First-principles data

Mg3CdO4 [Pmm2], on the lattice of Mg3ZnO4
functional: sX-LDA
calculated smallest direct gap: 3.912 eV

ordered Mg0.25Cd0.75S0.75Se0.25 [P3m1, #156], +2.4% biaxial strain in the (0001) plane, other dimensions held
functional: HSE06
calculated smallest direct gap: 2.001 eV

Ag2BInSe4 [I-4, #82]
functional: HSEsol
calculated smallest direct gap: 1.532 eV

Mg2Hg2S3Se [R3m], on the lattice of Mg2Cd2S3Se
functional: r2SCAN+rVV10
calculated smallest direct gap: 0.643 eV

ordered In0.2Al0.8N [Imm2, #44]
functional: HSE06
calculated smallest direct gap: 3.443 eV
experiment: In0.2Al0.8N (alloy, P63mc): band gap = 4.44 eV (film, in the basal plane, 300 K, spectroscopic ellipsometry)

ordered Rb0.5K0.5SbS2 [C2, #5], +1.6% biaxial strain in the (001) plane, other dimensions held
functional: HSE06
calculated smallest direct gap: 2.554 eV
energy relative to the unstrained cell: 1.466 meV/atom
mean in-plane stress, positive in tension: 0.439 GPa

LiAuMoO4 (lithium gold molybdenum oxide) [I-4, #82]
functional: DD-r2SCANH
calculated smallest direct gap: 4.250 eV

CsScS2 (cesium scandium sulfide) [P63/mmc, #194], -4.5% uniaxial strain along [1-100], other dimensions held
functional: HSE06
calculated smallest direct gap: 3.365 eV
energy relative to the unstrained cell: 15.60 meV/atom
uniaxial stress, positive in tension: -4.435 GPa

AgAuI2 (silver gold iodide) [P63/mmc, #194], on the lattice of KAuI2
functional: HSE06
calculated smallest direct gap: 2.503 eV

ordered Ba0.75Sr0.25C2 [C2, #5], +3.6% shear strain between [100] and [010]
functional: HSE06
calculated smallest direct gap: 3.575 eV
energy relative to the unstrained cell: 2.507 meV/atom
shear stress: 0.983 GPa

sodium tetrafluorobromate(III) (NaBrF4) [I-4, #82]
functional: HSE12
calculated smallest direct gap: 5.865 eV

CdNaPSe4 [I-4, #82], on the lattice of NaCdPS4
functional: HSE06
calculated smallest direct gap: 3.023 eV

NaHg2GaS4 (sodium mercury gallium sulfide) [I-42m, #121]
functional: HSE06
calculated smallest direct gap: 1.733 eV
hole mass (harmonic mean over directions): 0.434 m_e

ZnHfF6 [Fm-3m]
functional: HSE06
calculated smallest direct gap: 9.107 eV

zinc-blende cadmium sulphide, -0.75% uniaxial strain along [111]
functional: PBEsol
calculated smallest direct gap: 0.952 eV
experiment: unstrained CdS (sphalerite, F-43m): band gap = 2.42 eV (298 K)

Ba4Li3AgAs4 (barium lithium silver arsenide) [Imm2, #44]
functional: TASK
calculated smallest direct gap: 1.828 eV

Al3As2Sb [P3m1, #156]
functional: SCAN
calculated smallest direct gap: 1.167 eV

silver hexafluoroantimonate(V) (AgSbF6) [R-3, #148], at 3 GPa
functional: HISS
calculated smallest direct gap: 5.030 eV

MoO8PbSrW [I-4, #82]
functional: HSE06
calculated smallest direct gap: 4.811 eV

MgSe2 (magnesium selenide) [C2/m, #12]
functional: r2SCAN
remark: doubtful: it relaxed to a cell whose proportions differ from the given one's by over 8%
calculated smallest direct gap: 0.321 eV

Li2LaBiTe4 (lithium lanthanum bismuth telluride) [P2/m, #10], on the lattice of Li2YBiTe4
functional: HISS+SOC
calculated smallest direct gap: 1.448 eV

SrCaS2 [R-3m], +2% biaxial strain in the (10-10) plane
functional: AM05
calculated smallest direct gap: 2.988 eV

K2CdSnS4 (potassium cadmium tin sulfide) [C2, #5], +1.6% uniaxial strain along [010]
functional: r2SCAN
calculated smallest direct gap: 2.425 eV

ordered In0.8Ga0.2P0.2As0.8 [R3m, #160], +4.5% biaxial strain in the (0001) plane
functional: HISS
calculated smallest direct gap: 0.518 eV
energy relative to the unstrained cell: 45.51 meV/atom
mean in-plane stress, positive in tension: 5.718 GPa

GaSSeTl [P63mc, #186], +3.6% biaxial strain in the (0001) plane
functional: HSE06+D3(BJ)
calculated smallest direct gap: 0.406 eV
energy relative to the unstrained cell: 22.10 meV/atom
mean in-plane stress, positive in tension: 3.236 GPa

ordered In0.25Al0.75Sb [R3m, #160]
functional: HISS
calculated smallest direct gap: 1.754 eV

Cu3S3SeV [R3m, #160], +1.5% uniaxial strain along [11-20]
functional: PBEsol
calculated smallest direct gap: 1.340 eV

CdGa4P4Se [R3m, #160]
functional: HISS
calculated smallest direct gap: 2.626 eV
hole mass (harmonic mean over directions): 0.263 m_e

B2NP [R3m, #160], +0.75% biaxial strain in the (0001) plane
functional: LAK
calculated smallest direct gap: 1.778 eV

SrSnN2O8 [C2/m]
functional: GW (G0W0 from r2SCAN)
calculated smallest direct gap: 5.418 eV

SrHN [I4mm]
functional: SCAN
calculated smallest direct gap: 2.300 eV

Fr2CdH4 (francium cadmium hydride) [I4/mmm, #139]
functional: PBEsol
calculated smallest direct gap: 1.565 eV